DFT results

- orthorhombic W2Pd2AgAu in Imma: EAM (force field) (remark: without LO-TO splitting) highest phonon wavenumber at q = 0 (without LO–TO splitting) 180 cm-1
- trigonal Hf4VS8Te2 in P3m1: rVV10 (remark: without LO-TO splitting) highest phonon wavenumber at q = 0 (without LO–TO splitting) 320 cm-1
- orthorhombic CsLaCdSe3 in Cmcm: PET-OMat-S (machine-learned potential) (remark: without LO-TO splitting) highest phonon wavenumber at q = 0 (without LO–TO splitting) 191 cm-1
- tetragonal Pt2Ir3Al5 in P4/mmm: MACE-MPA-0 (machine-learned potential) (remark: without LO-TO splitting) highest phonon wavenumber at q = 0 (without LO–TO splitting) 362 cm-1
- hexagonal ZrIrPb in P-62m: PET-MAD-S 1.6 (machine-learned potential) (remark: without LO-TO splitting) highest phonon wavenumber at q = 0 (without LO–TO splitting) 182 cm-1
- orthorhombic Co5Al2In in Cmmm: PET-OMat-S (machine-learned potential) (remark: without LO-TO splitting) highest phonon wavenumber at q = 0 (without LO–TO splitting) 324 cm-1
- ZrSiTe, sheet, +2% uniaxial strain along the shortest lattice vector: CHGNet 0.3.0 (machine-learned potential) (remark: without LO-TO splitting) highest phonon wavenumber at q = 0 (without LO–TO splitting) 293 cm-1
- rhombohedral B2Al3N3P2 in R3m: SevenNet-0 (machine-learned potential) (remark: without LO-TO splitting) highest phonon wavenumber at q = 0 (without LO–TO splitting) 969 cm-1
- tetragonal EuPd2Si2 in P4/nmm: MACE-MPA-0 (machine-learned potential) (remark: without LO-TO splitting) highest phonon wavenumber at q = 0 (without LO–TO splitting) 293 cm-1 [experiment: EuPd2Si2 (tetragonal ThCr2Si2-type, I4/mmm): highest zone-centre phonon = 339 cm⁻¹ (single crystal, 300 K, Raman scattering)]
- orthorhombic NbVNi4 in Pmmn: PET-OMat-S (machine-learned potential) (remark: without LO-TO splitting) highest phonon wavenumber at q = 0 (without LO–TO splitting) 314 cm-1
- trigonal ordered Ba0.5Sr0.5InSb in P-3m1: PET-MAD-S 1.6 (machine-learned potential) (remark: without LO-TO splitting) highest phonon wavenumber at q = 0 (without LO–TO splitting) 144 cm-1
- orthorhombic Co5Pt6 in Immm: EAM (force field) (remark: doubtful: it relaxed to a cell whose proportions differ from the given one's by over 8%; without LO-TO splitting) highest phonon wavenumber at q = 0 (without LO–TO splitting) 267 cm-1